Q: What does LDA give for cubic MnKH3 (Pm-3m, cubic) (remark: doubtful)?
A: The electronic density of states near the Fermi level (within about 0.2 eV) is 0.404 states/eV per atom and the degree of spin polarisation around E_F is -65.43 %.

Q: What does PBE give for NiAuSn8 (C222)?
A: The electronic density of states near the Fermi level (within about 0.2 eV) is 0.387 states/eV per atom.

Task: estimate the PBEsol result for rock-salt YSe (Fm-3m) (at 3 GPa).
Answer: electronic density of states near the Fermi level (within about 0.2 eV) 0.474 states/eV per atom, mean carrier speed at the Fermi energy 8.801 10⁵ m/s and m.p. 2684 K
When YSe (Fm-3m) at ambient pressure is measured, the melting point is 2380 K (polycrystal, visual polythermal analysis).

Q: What does r²SCAN give for cubic SnHf (P213, cubic)?
A: The electronic density of states near the Fermi level (within about 0.2 eV) is 0.777 states/eV per atom.

Task: estimate the rev-vdW-DF2 result for hexagonal MoNbSe2Te2 (P-6m2, hexagonal).
Answer: electronic density of states near the Fermi level (within about 0.2 eV) 0.596 states/eV per atom

Task: estimate the PBEsol result for tetragonal Al5Rh4Co (P4/m, tetragonal) (at 20 GPa).
Answer: electronic density of states near the Fermi level (within about 0.2 eV) 0.255 states/eV per atom

Task: estimate the PBE result for PtNi5 (Cmmm) (+2% uniaxial strain along [001], other dimensions held).
Answer: electronic density of states near the Fermi level (within about 0.2 eV) 1.672 states/eV per atom, degree of spin polarisation around E_F -76.25 %, maximum spin magnetic moment on a single atom 0.694 μB, ΔE vs. the undeformed cell 3.784 meV/atom and σ_uniaxial (tensile > 0) 5.320 GPa

Task: estimate the LDA result for hexagonal ordered NaMg0.5Hg0.5 (P63/mmc, hexagonal).
Answer: electronic density of states near the Fermi level (within about 0.2 eV) 0.483 states/eV per atom, Voigt–Reuss–Hill shear modulus 7.22 GPa, VRH Young's modulus 19.83 GPa, elastic tensor component C11 40.71 GPa, elastic tensor component C12 30.40 GPa and elastic tensor component C13 16.24 GPa